SevenNet-0 (machine-learned potential) gives ZnCdO2 [No. 156] a mean atomic volume of 14.6 Å³/atom.
GW (G0W0 from PBE) predicts that layered hexagonal aluminum nitride (under an applied pressure of 10 GPa) has a computed minimum direct band gap of 5.108 eV. Measurements on AlN (F-43m) find a smallest direct gap of 5.93 eV (film, spectroscopic ellipsometry).
SevenNet-0 (machine-learned potential) predicts that Co9Mo [No. 187] (under biaxial strain of +0.8% in the (0001) plane) has a mean atomic volume of 11.7 Å³/atom.
DFT (PBEsol) predicts that rock-salt zirconium nitride ([110] axis strained uniaxially by -0.8%) (remark: without LO-TO splitting) has a highest-frequency Γ mode without LO–TO splitting of 507 cm⁻¹.
HSE06@PBE predicts that Mo2SSe2Te [No. 6] ([010] axis strained uniaxially by -1%) has a computed energy band gap of 1.10 eV.
DFT (PBEsol) gives Mo2Ti [No. 69] (under biaxial strain of +1% in the (010) plane) a length of lattice vector a of 3.149 Å, a unit cell dimension b of 4.471 Å, a unit cell dimension c of 13.25 Å, a mass density of 8.537 g/cm3, an average distance from each atom to its closest neighbor of 2.698 Å and a shortest Ti–neighbor distance in the first coordination shell of 2.727 Å.
DFT (PBEsol) gives Zr2NC [R-3m] a mean atomic volume of 12.3 Å³/atom.
Stillinger-Weber (force field) gives Cd5Se2Te3 [I-4m2] a mean atomic volume of 31.4 Å³/atom.
DFT (PBEsol) predicts that Sn2SrBaS6 [No. 187] has a mass density of 4.389 g/cm3, an average distance from each atom to its closest neighbor of 2.711 Å, a length of lattice vector a of 6.772 Å, a unit cell dimension c of 6.237 Å and a Sn-site bond length averaged over the 6 nearest neighbours of 2.543 Å.
HSE06 hybrid DFT predicts that Hf2SrBaO6 [No. 123] (under an applied pressure of 4.5 GPa) (remark: doubtful: the pseudopotential, basis or grid may have caused an error) has a computed energy band gap of 4.91 eV.
DFT (PBEsol) predicts that Mo6O [No. 162] (in the Ti6O lattice) has a density of states within about 0.2 eV of the Fermi energy of 0.905 states/eV per atom.
PET-OMAD-S (machine-learned potential) gives SnRbCsBrI5 [No. 44] a mean atomic volume of 41.2 Å³/atom.
DFT (PBE) gives a 2D slab of NbWS2Se2 a work function Φ of 5.63 eV.
DFT (PBEsol) predicts that Ag4S3 [No. 166] (in the Ag4Se3 lattice) has a computed energy band gap of 0.00 eV.
PET-OMat-S (machine-learned potential) gives PdNi3Ge2Si2 [Pm] a softest optical mode frequency at q = 0 (negative if unstable) of 109.8 cm⁻¹.
r2SCAN meta-GGA gives Al3Pt2 [No. 164] (under an applied pressure of 12 GPa) a length of lattice vector a of 4.117 Å, a unit cell dimension c of 5.101 Å, a mass density of 10.45 g/cm3, an average distance from each atom to its closest neighbor of 2.461 Å, a shortest Pt–neighbor distance in the first coordination shell of 2.446 Å and a d_max from Pt to its first coordination shell of 2.921 Å. As measured, Al3Pt2 (Ni2Al3 type, P-3m1) at ambient pressure has a = 4.207, c = 5.173 Å (powder XRD with LaB6 standard). As measured, Al3Pt2 (phase not stated) at ambient pressure has a density of 9.862 g/cm³ (phase stable below 1794 K, X-ray).
DFT (PBE) predicts that YGaN2 [No. 156] (remark: doubtful) has a reciprocal of the direction-averaged inverse hole effective mass of 1.724 m₀.
LAK predicts that SnPb3S4 [No. 123] (under biaxial strain of +1.6% in the (110) plane) has a computed energy band gap of 0.68 eV.
MACE-MPA-0 (machine-learned potential) gives IrTiO4 [No. 65] (remark: without LO-TO splitting) a highest-frequency Γ mode without LO–TO splitting of 664 cm⁻¹.
DFT (PBE) predicts that wurtzite boron nitride (+2% axial strain along [1-100] at fixed cross-section) has an E(ε) − E(0) of 6.556 meV/atom and a uniaxial stress σ (positive in tension) of 17.47 GPa.
PET-OMat-S (machine-learned potential) gives Ni2GeSi [No. 25] (remark: without LO-TO splitting) a highest-frequency Γ mode without LO–TO splitting of 346 cm⁻¹.
DFT-LDA predicts that hexagonal cesium magnesium chloride (under biaxial strain of -1.5% in the (0001) plane) (remark: without LO-TO splitting) has a highest-frequency Γ mode without LO–TO splitting of 423 cm⁻¹.
DFT (PBE) gives inverse perovskite lithium barium fluoride a length of lattice vector a of 4.036 Å, a mass density of 5.085 g/cm3 and an average distance from each atom to its closest neighbor of 2.185 Å. Experiment gives it a = 3.996 Å (inverse cubic perovskite, X-ray powder diffraction) and a density of 5.24 g/cm³ (single crystal).
DFT (PBEsol) predicts that Ti2SrPbO6 [No. 99] ([110] axis strained uniaxially by +1.5%) has a length of lattice vector a of 3.922 Å, a unit cell dimension c of 7.851 Å, a mass density of 6.689 g/cm3, an average distance from each atom to its closest neighbor of 2.066 Å, a shortest O–neighbor distance in the first coordination shell of 1.847 Å and a d_max from O to its first coordination shell of 2.072 Å.